First-principles data

| Formula | Space group | System | lab value | Functional | Remark | Result |
|---|---|---|---|---|---|---|
| VRh intermetallic | Cmmm, No. 65 | +0.8% [001] uniaxial strain | - | GGA-PBEsol | - | density of states within about 0.2 eV of the Fermi level 0.822 states/eV per atom; mean Fermi velocity 2.661 10⁵ m/s; energy relative to the unstrained cell 0.835 meV/atom; uniaxial stress, positive in tension 2.680 GPa |
| V2PdCu | P4/mmm | - | - | GGA-PBEsol | - | bulk modulus 205 GPa |
| Mn₃Co₄Pb intermetallic | I4/mmm, No. 139 | - | - | GGA-PBEsol | - | calculated band gap 0.0 eV |
| InAl₇N₅AsP₂ | Pm, No. 6 | +1% [010] uniaxial strain | - | r2SCAN meta-GGA | without LO-TO splitting | highest zone-center phonon 727 cm-1 |
| TaW₅Nb₂ intermetallic | I4/mmm, No. 139 | - | - | AM05 | - | density of states within about 0.2 eV of the Fermi level 0.449 states/eV per atom |
| Ca₂RhSi (calcium rhodium silicide) | Amm2, No. 38 | - | - | r2SCAN meta-GGA | - | formation energy -0.6 eV/atom |
| Ca₄AuCu intermetallic | I422, No. 97 | ε_biax = +1% in the (001) plane | - | r2SCAN meta-GGA | - | lowest optical phonon at the zone centre (negative if imaginary) -45.54 cm⁻¹ |
| Ta2CB | P-3m1 | - | - | GGA-PBEsol | - | bulk modulus 271 GPa |
| CuPt-ordered In₀.₅Al₀.₅P | - | - | In0.5Al0.5P (zincblende random alloy, F-43m): smallest direct gap = 2.6 eV (film, low-temperature optical absorption) | PBEsol+D3(BJ) | - | calculated smallest direct gap 1.810 eV |
| ZrNiGe (zirconium nickel germanide) | P6̄2m, No. 189 | - | - | MACE-MPA-0 (machine-learned potential) | without LO-TO splitting | highest zone-center phonon 268 cm-1 |
| KZrF₅ (potassium zirconium fluoride) | Immm, No. 71 | ε_biax = -0.5% in the (001) plane | - | r2SCAN meta-GGA | - | longest distance from Zr to its first shell of neighbours 2.083 Å; strain normal to the (001) plane 0.033 % |
| Cd₂SnSiBi₄ | I4̄, No. 82 | - | - | GGA-PBEsol | without LO-TO splitting | highest zone-center phonon 284 cm-1 |
| Cu4Si | I-42m | - | - | SOGGA | doubtful: it includes the strain energy of another functional's geometry | formation energy 0.1 eV/atom |
| Ba2SrH3O3Br3 | R3 | +2% uniaxial strain along [11-20] | - | r2SCAN meta-GGA | - | energy relative to the unstrained cell 0.979 meV/atom; uniaxial stress, positive in tension 0.753 GPa |
| Au₃In intermetallic | P6₃/mmc, No. 194 | - | - | HSEsol+SOC | - | calculated band gap 0.0 eV |
| BaMgHg₂Al₂ intermetallic | P3̄m1, No. 164 | - | - | GGA-PBEsol | - | lowest optical phonon at the zone centre (negative if imaginary) 39.43 cm⁻¹ |
| K₂ThSnS₄ (potassium thorium tin sulfide) | P2/m, No. 10 | - | - | PET-MAD-S 1.6 (machine-learned potential) | - | lowest optical phonon at the zone centre (negative if imaginary) 34.50 cm⁻¹ |
| LaTiCu₂Ga intermetallic | I4̄m2, No. 119 | in the unit cell of LaTiIr₂Ga | - | vdW-DF-cx | - | density of states within about 0.2 eV of the Fermi level 0.892 states/eV per atom |
| BaZn2AlGe | Fmm2 | - | - | vdW-DF3-opt2 | - | calculated band gap 0.0 eV |
| BaMgOPo | P6₃mc, No. 186 | - | - | r2SCAN+rVV10 | - | hole mass (harmonic mean over directions) 0.415 m_e |
| Ti₂AlRh intermetallic | P4/mmm, No. 123 | - | - | GGA-PBEsol | - | formation energy -0.6 eV/atom |
| PdAuIn2 | P4/mmm | - | - | vdW-DF3-opt2 | - | volume 19 Å³/atom |
| MoW2N3 | R32 | - | - | GGA-PBEsol | - | elastic constant C33 757.6 GPa; elastic constant C44 125.7 GPa; Poisson's ratio (Hill average) 0.303; longitudinal speed of sound in a polycrystal 6.747 km/s; transverse speed of sound in a polycrystal 3.584 km/s; elastic Debye temperature 553.4 K |
| CaRuO₄ (calcium ruthenium oxide) | I4₁/a, No. 88 | ε_biax = +1% in the (001) plane | - | vdW-DF-cx | - | magnetic moment 0.0 μB/atom |
| Cd₂Mg₂SeS₃ | C2, No. 5 | - | - | HISS | - | volume 25 Å³/atom |
| NbVB₈ (niobium vanadium boride) | C2/m, No. 12 | pressurized to 12 GPa | - | GGA-PBEsol | - | calculated band gap 0.0 eV |
| HfRhSi₂ (hafnium rhodium silicide) | Pmn2₁, No. 31 | in the unit cell of HfNiSi₂ | - | HSE06 hybrid DFT | - | calculated band gap 0.0 eV |
| Hf₂CSb | P6₃/mmc, No. 194 | - | - | HSE06 hybrid DFT | - | elastic constant C33 287.0 GPa; elastic constant C44 122.7 GPa; Poisson's ratio (Hill average) 0.334; longitudinal speed of sound in a polycrystal 4.461 km/s; transverse speed of sound in a polycrystal 2.229 km/s; elastic Debye temperature 288.0 K |
| HgB₂C₈N₈ | P3̄m1, No. 164 | ε_biax = +3% in the (0001) plane | - | rVV10 | - | calculated smallest direct gap 4.576 eV |
| NiCuIn₄ intermetallic | P4/mmm, No. 123 | - | - | HSE06 hybrid DFT | - | bulk modulus 76 GPa |
| TaRuPtNi intermetallic | Pmmm, No. 47 | - | - | MACE-MPA-0 (machine-learned potential) | - | bulk modulus 279 GPa |
| SrRuP (strontium ruthenium phosphide) | P4/nmm, No. 129 | ε_biax = -2.4% in the (001) plane | - | SCAN | - | density of states within about 0.2 eV of the Fermi level 0.490 states/eV per atom |